When trigonal Be₆S₅O (P31m) (+1.6% isotropic strain within the (0001) plane) is calculated with PBEsol+D3(BJ) (remark: without LO-TO splitting), the top zone-centre optical mode is 686 cm^-1.

We ran DFT (r2SCAN) on cubic Fr₂AgGaF₆ (Fm-3m) (-0.75% isotropic strain within the (111) plane) (remark: without LO-TO splitting) and found that its top zone-centre optical mode is 503 cm^-1.

We ran EAM (force field) on Zr3NiAgCuAl3 (P-6) (remark: without LO-TO splitting) and found that its top zone-centre optical mode is 325 cm^-1.

We ran hybrid DFT (HSE06) on hexagonal LaRu (P6₃/mmc) (remark: without LO-TO splitting) and found that its top zone-centre optical mode is 300 cm^-1.

When rhombohedral Cd₅ZnSSe₅ (R3) (-0.5% isotropic strain within the (0001) plane) is calculated with DFT (r2SCAN) (remark: without LO-TO splitting), the top zone-centre optical mode is 271 cm^-1.

When trigonal Na₂CdSTe (P3m1) (+3.38% [1-100]/[0001] shear strain) is calculated with DFT (r2SCAN) (remark: without LO-TO splitting), the top zone-centre optical mode is 254 cm^-1.

When trigonal In₂AlP₂Sb (P3m1) is calculated with MACE-MPA-0 (machine-learned potential) (remark: without LO-TO splitting), the top zone-centre optical mode is 330 cm^-1.

When Bi4As2Se3 (P-3m1) (-3% uniaxial strain along [1-100], other dimensions held) is calculated with SevenNet-l3i5+D3(BJ) (machine-learned potential) (remark: without LO-TO splitting), the top zone-centre optical mode is 202 cm^-1.

When cubic spinel MgV₂O₄ (-0.8% [001] uniaxial strain) is calculated with DFT (r2SCAN) (remark: not the ground state; doubtful: the result may have an error that comes from the set-up or the analysis; without LO-TO splitting), the top zone-centre optical mode is 705 cm^-1.

When rhombohedral NaRuF₆ (R-3) (+0.5% isotropic strain within the (0001) plane) is calculated with DFT (r2SCAN) (remark: without LO-TO splitting), the top zone-centre optical mode is 660 cm^-1.

When tetragonal AlGaSe₅ (I-4) is calculated with DFT (PBEsol) (remark: without LO-TO splitting), the top zone-centre optical mode is 370 cm^-1.

We ran hybrid DFT (HSE06) on trigonal ordered Cd₀.₅Hg₀.₂₅Zn₀.₂₅S (P3m1) (remark: without LO-TO splitting) and found that its top zone-centre optical mode is 323 cm^-1.

In the lab, AgNCO (P21/m) shows a highest zone-centre phonon of 2152 cm⁻¹ (powder, FT-IR absorption). We ran r²SCAN+D3(BJ) on monoclinic AgNCO (P2₁/m) (remark: without LO-TO splitting) and found that its top zone-centre optical mode is 2245 cm^-1.

We ran DFT (PBEsol) on monoclinic SrCuBiSe₃ (P2₁/m) (remark: without LO-TO splitting) and found that its top zone-centre optical mode is 182 cm^-1.

When ZrFe4Pd (F-43m) is calculated with DFT (PBEsol) (remark: without LO-TO splitting), the top zone-centre optical mode is 366 cm^-1.

We ran hybrid DFT (HSE06) on tetragonal ZrTi₂ZnIn₂ (I4/mmm) (remark: without LO-TO splitting) and found that its top zone-centre optical mode is 259 cm^-1.